First-principles data

| Crystal | Space group | System | Method | Remark | Result | measured |
|---|---|---|---|---|---|---|
| CoPtAl6 | R3m | on the lattice of CoNiAl6 | PBEsol | - | average DOS within approximately ±0.2 eV of the Fermi level 0.561 states/eV per atom; spin polarization around the Fermi energy -23.11 %; highest spin magnetic moment among all atomic sites 0.858 μ_B | - |
| IrCo2NiGa4 | R-3m | - | r²SCAN | - | ΔHf -0.31 eV per atom | - |
| Ag2SrTe2 | P-3m1 | - | r²SCAN | - | volume per atom 29.5 Å3/atom | - |
| Pt6HfGe6 | P6/mmm | at the lattice parameters of HfCo6Ge6 | r²SCAN | doubtful | average DOS within approximately ±0.4 eV of the Fermi level 0.373 states/eV per atom | - |
| VNb2S3Se3 | P3m1 | - | r2SCAN-L | - | average DOS within approximately ±0.2 eV of the Fermi level 0.624 states/eV per atom; spin polarization around the Fermi energy 29.96 %; highest spin magnetic moment among all atomic sites 1.236 μ_B | - |
| Rh2Cu2WTi | Imm2 | - | r²SCAN | - | volume per atom 13.9 Å3/atom | - |
| Sr3Al2In4 | C2/m | - | r²SCAN | - | min. optical phonon freq. at Γ (imag. as negative) 45.96 1/cm | - |
| HfCr4Al3 | P4/mmm | - | WC | - | average DOS within approximately ±0.2 eV of the Fermi level 0.617 states/eV per atom; spin polarization around the Fermi energy -24.51 %; highest spin magnetic moment among all atomic sites 2.447 μ_B | - |
| Sn4C2AsSe | P-6m2 | - | LDA | - | average DOS within approximately ±0.2 eV of the Fermi level 0.241 states/eV per atom | - |
| CrB-type ScSi | - | (100) in-plane biaxial strain of +3% | LDA | - | average DOS within approximately ±0.2 eV of the Fermi level 0.621 states/eV per atom; mean Fermi speed 3.766 10⁵ m/s | - |
| K2CeF6 | P-62m | - | r²SCAN | - | ΔHf -3.65 eV per atom | - |
| Sc4Se3Te3 | R-3m | (0001) in-plane biaxial strain of -0.75% | r2SCAN+D3(BJ) | - | hole conductivity effective mass (directional harmonic mean) 0.324 m_e; E(ε) − E(0) 1.124 meV/atom; mean biaxial stress (tension positive) -0.830 GPa | - |
| NiMnPd6S8 | P2/m | +1% uniaxial strain parallel to [100] | HSE06 | - | highest spin magnetic moment among all atomic sites 4.318 μ_B | - |
| CsY2TlS4 | P-6m2 | - | HSE06 | - | calculated band gap 2.72 eV | - |
| SnTeS4 | P-1 | - | rev-vdW-DF2 | - | hole conductivity effective mass (directional harmonic mean) 0.928 m_e | - |
| Cu5Al4 | I4/mmm | -1% uniaxial strain along [100] | PBEsol | - | volume per atom 12.9 Å3/atom | - |
| InNaSbH | P63mc | - | r2SCAN-L | - | hole conductivity effective mass (directional harmonic mean) 0.208 m_e | - |
| Ga2V12SiGe | Fm-3 | - | r²SCAN | - | density ρ 6.648 g/cc; average nearest-neighbor distance 2.403 angstrom; cell length a 9.475 angstrom; average Ga-site bond length (12 nearest neighbors) 2.660 angstrom | - |
| Cs3SF | Pm-3m | - | DSH | doubtful: the result may have an error that comes from the set-up or the analysis | median optical transition energy 8.658 eV | - |
| Nb2B3 | Cmcm | - | OFR2 | doubtful: it includes the strain energy of another functional's geometry | ΔHf -0.79 eV per atom | - |
| 1T-NbSe2 | - | - | SCAN | doubtful: it includes the strain energy of another functional's geometry | ΔHf -0.90 eV per atom | - |
| USSe | Pnma | - | MVS | doubtful: the run may have ended in a false, metastable or unconverged electronic or spin state | magnetization M 0.67 Bohr magnetons per atom | saturation moment per atom 0.5 μB (magnetisation) |
| C6H2I2N2O | P212121 | - | r2SCAN+rVV10 | - | hole conductivity effective mass (directional harmonic mean) 1.932 m_e | - |
| WAs | Cmcm | (001) in-plane biaxial strain of -3% | PBEsol | - | volume per atom 15.3 Å3/atom | - |
| Sn2Mn2La | I4/mmm | - | PBEsol | - | magnetization M 0.00 Bohr magnetons per atom | - |
| In3SrBa2Ge3H3 | R3 | - | r²SCAN | - | strong-absorption onset (α = 10 μm⁻¹) 1.384 eV; reflectance at 589 nm 46.27 %; RI at 589 nm 4.676; extinction coefficient k at 589 nm 1.610; RI at 193 nm 0.858; extinction coefficient k at 193 nm 1.803 | - |
| C8H9NSe | P-1 | +1.5% biaxial strain in the (001) plane | HSEsol | - | electron band mass 1.23 m_e | - |
| Ag3Au4 | Immm | - | PBEsol | - | average DOS within approximately ±0.2 eV of the Fermi level 0.243 states/eV per atom; Voigt–Reuss–Hill shear modulus 33.12 GPa; VRH-averaged elastic modulus E 92.59 GPa; polycrystalline Poisson's ratio ν (Hill average) 0.398; aggregate compressional wave velocity VP 3.527 km/s; aggregate shear-wave velocity VS 1.453 km/s | - |
| CsMoTeO6 | P312 | - | r²SCAN | - | cell length a 5.346 angstrom; c 6.605 angstrom; density ρ 4.596 g/cc; average nearest-neighbor distance 2.083 angstrom | - |
| CuNi2S6 | C2/m | - | rVV10 | - | ΔHf -0.30 eV per atom | - |
| HgGaCl4 | P-1 | +2.4% uniaxial strain along [100] | LDA | - | volume per atom 23.9 Å3/atom | - |
| C6H18N8O6Te2 | P-1 | - | r2SCAN+D3(BJ) | - | ΔHf -0.48 eV per atom | - |